| Formula | Space group | Case | experiment | Method | Remark | Result |
|---|---|---|---|---|---|---|
| ScPb2TaO6 | Pmm2 | -0.5% biaxial strain in the (001) plane | unstrained ScPb2TaO6 (Fm-3m): highest zone-centre phonon 830 cm⁻¹ (Raman scattering) | PBEsol | without LO-TO splitting | highest zone-center phonon frequency 753 cm⁻¹ |
| WMoS2Se2 | P-6m2 | - | - | PET-OMat-S+D3(BJ) (machine-learned potential) | - | formation energy -0.78 eV per atom |
| BiSbTe4 | P-6m2 | - | - | PET-MAD-S 1.6 (machine-learned potential) | - | formation energy 0.05 eV per atom |
| Ca3PSb | Pmm2 | - | - | PET-OMAD-S (machine-learned potential) | - | volume 33.6 Å³ per atom |